1. NiMn<sub>2</sub>Zn (P4/mmm): DFT-PBEsol volume 12 A^3/atom
2. RuNiAl<sub>2</sub> (Fm-3m): MS2 volume 13 A^3/atom
3. CoMn (P-6m2): optB86b-vdW formation enthalpy 0.0 eV/atom
4. Li6HgCl8 (Fm-3m): HSE06@PBE computed direct band gap 3.838 eV
5. CaCdAsBr (Pmm2), at 1 GPa: HSE06@PBE computed direct band gap 2.118 eV
6. zirconium monobromide (ZrBr) (R-3m): PBE+D3(BJ) volume 25 A^3/atom [expt.: volume = 24.86 Å³/atom (diffraction)]
7. NbWTe4, sheet: WC workfunction 5.0 eV
8. VMo<sub>2</sub>N<sub>3</sub> (P-6m2): DFT (LDA) N(E) within ~0.2 eV of E<sub>F</sub> 0.476 states/eV per atom
9. cuprite cuprous oxide, -1.5% uniaxial strain along [111]: DFT-PBE volume 13 A^3/atom [expt.: unstrained Cu2O (Pn-3m): volume = 12.96 Å³/atom (diffraction)]
10. WNbS3Te (P-6m2): PBE+D3(BJ) formation enthalpy -0.8 eV/atom
11. MnS (I-4m2): PBE+U maximum local spin moment 4.418 Bohr magnetons [expt.: MnS (α, Fm-3m): ordered moment = 5 μB (for Mn, low temperature, neutron diffraction)]
12. GeSi3O8 (Cmmm), +0.5% biaxial strain in the (001) plane: DFT-PBEsol energy relative to the unstrained structure 0.491 meV/atom, average of the two in-plane principal stresses (tension taken as positive) 2.384 GPa
13. Fe2GaP (P21), +4.5% biaxial strain in the (001) plane: DFT (LDA) N(E) within ~0.2 eV of E<sub>F</sub> 0.697 states/eV per atom, spin polarisation in the vicinity of the Fermi level -67.47 %, maximum local spin moment 1.177 Bohr magnetons
14. zinc blende SiGe: HSEsol computed band gap 1.1 eV [expt.: Si0.5Ge0.5 (alloy, amorphous): optical gap = 1.45 eV (film, hydrogenated a-Si,Ge:H, about 50 at.% Ge, glow discharge, Tauc plot)]
15. WMoN2 (P-3m1), -0.5% uniaxial strain along [0001]: DFT-PBEsol lattice parameter along the a axis 2.834 Å, cell length c 5.673 Å, density 12.95 g/cc, avg. NN distance r<sub>NN</sub> 2.163 Å, shortest W–neighbor distance in the first coordination shell 2.162 Å, d<sub>max</sub> from W to its first coordination shell 2.162 Å
16. Au<sub>2</sub>CuAl (I-4m2): r2SCAN+rVV10 N(E) within ~0.2 eV of E<sub>F</sub> 0.242 states/eV per atom, mean Fermi velocity ⟨v<sub>F</sub>⟩ 9.802 10⁵ m/s
17. CuIn<sub>4</sub> (I4/mmm), +3% uniaxial strain along [001]: AM05 N(E) within ~0.2 eV of E<sub>F</sub> 0.416 states/eV per atom
18. RuCoNi<sub>2</sub>Si<sub>8</sub> (P2/m), at 5 GPa: DFT-PBE d<sub>max</sub> from Co to its first coordination shell 2.316 Å, dilatation ΔV/V -3.087 %
19. Ti<sub>3</sub>WSi<sub>8</sub> (Cm): PET-OMat-S (machine-learned potential) compression modulus 141 GPa
20. WMoTe<sub>4</sub> (P-3m1): DFT-PBE computed band gap 0.9 eV
21. Sn<sub>2</sub>GeSiO<sub>8</sub> (I-4): revTPSS m<sub>e</sub>* 0.21 mₑ
22. thallium hexachlorostannate (Tl<sub>2</sub>SnCl<sub>6</sub>) (Fm-3m): DFT-PBE lattice parameter along the a axis 10.28 Å, density 4.531 g/cc, avg. NN distance r<sub>NN</sub> 2.729 Å, shortest Tl–neighbor distance in the first coordination shell 3.634 Å, d<sub>max</sub> from Tl to its first coordination shell 3.634 Å [expt.: a = 9.99 Å (K2PtCl6 type (J1_1))]
23. Li<sub>4</sub>GeSiP<sub>4</sub> (Amm2), on the lattice of Li4PbSiP4: DFT-PBE N(E) within ~0.2 eV of E<sub>F</sub> 0.214 states/eV per atom
24. lithium arsenide (Li<sub>3</sub>As) (P6/mmm): DFT (LDA) direction-averaged hole mass m<sub>h</sub> (harmonic mean) 0.583 mₑ